First-principles data

- In$_2$Al$_5$N$_4$As$_3$ (space group #8): MACE-MPA-0 (machine-learned potential) (remark: doubtful: it relaxed to a cell whose proportions differ from the given one's by over 8%; without LO-TO splitting) highest phonon wavenumber at q = 0 (without LO–TO splitting) 655 cm^-1
- TiCoIrSn (space group #119): AM05 mean atomic volume 14.5 A^3/atom
- Rb$_5$NaO$_2$Te (space group #123): DFT-PBEsol C33 28.85 GPa, C44 5.21 GPa, isotropic Poisson ratio (VRH) 0.328, polycrystalline longitudinal sound velocity 2.965 km/s, polycrystalline transverse sound velocity 1.500 km/s, elastic-constant Debye temperature T$_D$ 153.5 K
- Zr$_5$Co (space group #123): DFT-HSE06 average DOS within approximately ±0.2 eV of the Fermi level 0.829 states/eV per atom, arithmetic mean of the Voigt and Reuss shear moduli 42.53 GPa, VRH Young's modulus 112.7 GPa, C11 170.6 GPa, C12 79.33 GPa, C13 82.76 GPa
- Sc$_2$AgGa (space group #225): rMS-RPBEl average DOS within approximately ±0.2 eV of the Fermi level 0.640 states/eV per atom, avg. Fermi velocity v$_F$ 3.387 10⁵ m/s
- Ba$_2$HfS$_4$ (space group #139): DFT (LDA) mean atomic volume 25.9 A^3/atom
- MgY$_2$SiO$_6$ (space group #148): DFT-PBEsol arithmetic mean of the Voigt and Reuss shear moduli 73.08 GPa, VRH Young's modulus 191.9 GPa, C11 316.5 GPa, C12 125.5 GPa, C13 80.26 GPa
- SrAl$_2$Te$_4$ (space group #66): DFT-PBEsol orientationally averaged effective hole mass (harmonic average) 0.304 mₑ, arithmetic mean of the Voigt and Reuss shear moduli 16.89 GPa, VRH Young's modulus 41.92 GPa, isotropic Poisson ratio (VRH) 0.241, polycrystalline longitudinal sound velocity 3.206 km/s
- SbTe$_5$ (space group #10): DFT-r2SCAN shortest bond length from Sb to its first coordination sphere 3.096 Å, first-shell Sb bond distance (max.) 3.131 Å
- Cr2FeAl (space group Pmmm), -2.4% biaxial strain in the (001) plane: SCAN+rVV10 (remark: doubtful) mean atomic volume 12.0 A^3/atom
- Ba$_2$OTe (space group #129), using the Sr$_2$OTe cell parameters: DFT-r2SCAN mean nearest-neighbour distance 2.686 Å, mean first-shell distance ⟨R⟩ for the Ba site 2.532 Å
- cesium hexabromoniobate(V) (space group #166): DFT-r2SCAN enthalpy of formation -1.44 eV/atom
- PtS (space group P42/mmc), +1.5% shear strain between [110] and [001]: PET-MAD-S 1.6 (machine-learned potential) (remark: without LO-TO splitting) highest phonon wavenumber at q = 0 (without LO–TO splitting) 477 cm^-1
- CdAt$_2$ (space group #166), under 2 GPa: r²SCAN+D3(BJ) mean atomic volume 35.9 A^3/atom
- ZrRhBi (space group #216), (001) biaxial strain, ε = -2%: PBEsol+DMFT largest lasting magnetic moment of any d shell in the paramagnetic regime 0.003 μB, largest unscreened (instantaneous) d-shell local moment 1.159 μB
- CoCr$_2$SnO$_6$ (space group #146): TASK effective mass of electrons 1.67 mₑ
- Ti2VSi3 (space group Amm2): HISS mean atomic volume 13.6 A^3/atom
- MgCdHg3O5 (space group P1): DFT-HSE06 calculated band gap 1.76 eV
- RbKBr$_2$F$_2$ (space group #63): DFT-PBEsol mean atomic volume 25.0 A^3/atom
- Mg2HgZn5Te8 (space group P3m1): DFT-PBEsol compression modulus 45 GPa
- yttrium indium oxide (space group #62), under 4.5 GPa: DFT-PBEsol mean atomic volume 12.5 A^3/atom; vs experimental value: YInO3 (P63cm) at ambient pressure: volume = 13.86 Å³/atom (diffraction)
- lanthanum fluoride selenide (space group #166): DFT-PBEsol lowest ω$_{opt}$(Γ) (< 0 if imaginary) 24.22 cm^-1, direction-averaged optical dielectric constant 5.422, direction-averaged n(0) 2.328, birefringence (n$_e$ − n$_o$) 0.056
- PS (space group C2/c), at 2 GPa: HSE06+D3 calculated band gap 2.67 eV
- Hf$_3$Au$_2$ (space group #139): DFT-HSE06 average DOS within approximately ±0.2 eV of the Fermi level 0.822 states/eV per atom, arithmetic mean of the Voigt and Reuss shear moduli 59.44 GPa, VRH Young's modulus 155.1 GPa, C11 185.4 GPa, C12 101.1 GPa, C13 113.0 GPa
- Ta$_2$WB$_6$ (space group #166): DFT-HSE06 calculated band gap 0.00 eV
- CuF2 (space group Cmce): r²SCAN+rVV10 highest spin magnetic moment among all atomic sites 0.790 μB; vs experimental value: CuF2 (monoclinic distorted rutile, P21/c): ordered moment = 0.75 μB (for Cu, neutron powder diffraction)
- Pt$_2$Cu$_2$Al (space group #139): DFT (LDA) average DOS within approximately ±0.2 eV of the Fermi level 0.215 states/eV per atom
- CdZn$_3$Hg$_2$S$_5$Se (space group #8), using the MgZn$_3$Hg$_2$S$_5$Se cell parameters: PET-MAD-S 1.6 (machine-learned potential) (remark: without LO-TO splitting) highest phonon wavenumber at q = 0 (without LO–TO splitting) 324 cm^-1
- SrPb$_2$Te$_3$ (space group #164): DFT-PBEsol (remark: without LO-TO splitting) highest phonon wavenumber at q = 0 (without LO–TO splitting) 136 cm^-1
- monoclinic Ba2Cu2STeSe (space group Cm), under biaxial strain of -1% in the (001) plane: PET-MAD-S 1.6 (machine-learned potential) mean atomic volume 25.8 A^3/atom
- BaV2O6 (space group Pbam), on the lattice of BaNb2O6: AM05 calculated smallest valence-to-conduction band gap at the same k-point 1.696 eV
- Fr$_2$MoOI$_5$ (space group #107), -4.5% strain along the [110] axis, no transverse cell relaxation: PBEsol+U (remark: not the ground state) highest spin magnetic moment among all atomic sites 1.045 μB